Ga3Al2P2Bi3 in R3m / MACE-MPA-0 (machine-learned potential) / bulk elastic modulus 53 GPa
rhombohedral CsYTe2 in R3m, #160 / PET-OMat-S+D3(BJ) (machine-learned potential) / bulk elastic modulus 29 GPa
BaRuP in P4/nmm / MACE-MPA-0 (machine-learned potential) / bulk elastic modulus 35 GPa
hexagonal MgScAu2Si2 in P-6m2, #187 / MACE-MPA-0 (machine-learned potential) / bulk elastic modulus 93 GPa
cubic KNaTa2O6 in Fm-3m, #225 / DFT (PBEsol) / bulk elastic modulus 206 GPa
chalcopyrite AgTlSe2 in I-42d / DFT (PBEsol) / bulk elastic modulus 50 GPa
Ba3SrCa2S6 in Cm / DFT (PBEsol) / bulk elastic modulus 51 GPa
orthorhombic KNa2SbS2Se2 in Fmm2, #42 / PET-OMAD-S+D3(BJ) (machine-learned potential) / bulk elastic modulus 25 GPa
trigonal CsYSe2 in P-3m1, #164 / PET-OMat-S (machine-learned potential) / bulk elastic modulus 33 GPa
tetragonal ScPt2In in P4/mmm, #123 / PET-OMAD-S (machine-learned potential) / bulk elastic modulus 143 GPa
MgCd2ZnTe4 in R3m / DFT (PBEsol) / bulk elastic modulus 41 GPa
cubic PdGeTe in F-43m, #216 / DFT (PBEsol) / bulk elastic modulus 97 GPa
trigonal Sn3S4Se2 in P3m1, #156 / rVV10 / bulk elastic modulus 36 GPa
monoclinic Be4Si3CN8 in C2, #5 / PET-MAD-S 1.6 (machine-learned potential) / bulk elastic modulus 241 GPa
SrAgZn2Al in Imm2 / DFT (PBEsol) / bulk elastic modulus 61 GPa
monoclinic Bi3SbS4Te2 in Cm, #8 / rVV10 / bulk elastic modulus 38 GPa
orthorhombic In4PAsSb2 in Pmm2, #25 / PET-OMat-S (machine-learned potential) / bulk elastic modulus 43 GPa
trigonal TaV3Ge2C2 in P3m1, #156 / MACE-MPA-0 (machine-learned potential) / bulk elastic modulus 193 GPa
tetragonal CaAlSb in I4/mmm, #139 / PET-OMAD-S (machine-learned potential) / bulk elastic modulus 46 GPa
tetragonal MgHgSiGeAs4 in I-4, #82 / DFT (PBEsol) / bulk elastic modulus 62 GPa
monoclinic Ti3N4 in C2/m, #12 / MACE-MPA-0 (machine-learned potential) / bulk elastic modulus 206 GPa; vs observed: Ti3N4 (I-43d): bulk modulus 290 GPa (X-ray P-V equation of state in a diamond anvil cell)
tetragonal Sr2Li2SiGe in P4mm, #99 / hybrid DFT (HSE06) / bulk elastic modulus 35 GPa
cubic ScPtCuIn in F-43m, #216 / MACE-MPA-0 (machine-learned potential) / bulk elastic modulus 108 GPa
tetragonal Zr2RuZn in P4/mmm, #123 / hybrid DFT (HSE06) / bulk elastic modulus 147 GPa
tetragonal TiW5Si4 in P4/mmm, #123 / MACE-MPA-0 (machine-learned potential) / bulk elastic modulus 262 GPa
trigonal BiTeF in P3m1, #156 / rVV10 / bulk elastic modulus 37 GPa
Rb4K4Se3S in Pm / MACE-MPA-0 (machine-learned potential) / bulk elastic modulus 17 GPa
tetragonal Ba2MgS2Br2 in I4/mmm, #139 / BLYP+D3(BJ) / bulk elastic modulus 41 GPa
tetragonal BaSnN2 in I-42d, #122 / DFT (PBEsol) / bulk elastic modulus 87 GPa
monoclinic YWN3 in P2_1/m, #11 / DFT (PBEsol) / bulk elastic modulus 95 GPa
monoclinic SrCuBiTe3 in P2_1/m, #11 / DFT (PBEsol) / bulk elastic modulus 35 GPa
SnGePb4 in P3m1 / DFT (r2SCAN) / bulk elastic modulus 35 GPa